crystal; space group; functional; volume per atom [Å³/atom]; measured
Ag2ZnSiO4; Pc, no. 7; HSE; 13.2; volume 12.98 Å³/atom (diffraction)